optB88-vdW predicts that Hf2CSi [R-3m, rhombohedral] (external pressure of 8 GPa) has an average volume per atom of 14.9 A^3/atom.

In the lab, InSb (F-43m) shows a volume of 33.85 Å³/atom (diffraction). PBE predicts that zinc-blende InSb [F-43m] has an average volume per atom of 36.5 A^3/atom.

MACE-MPA-0 (machine-learned potential) gives ZrSnO4 [Cmmm, orthorhombic] (-2% (010) biaxial strain) an average volume per atom of 12.6 A^3/atom.

PET-OMAD-S (machine-learned potential) gives Li2ZrMoO6 [R3] an average volume per atom of 10.6 A^3/atom.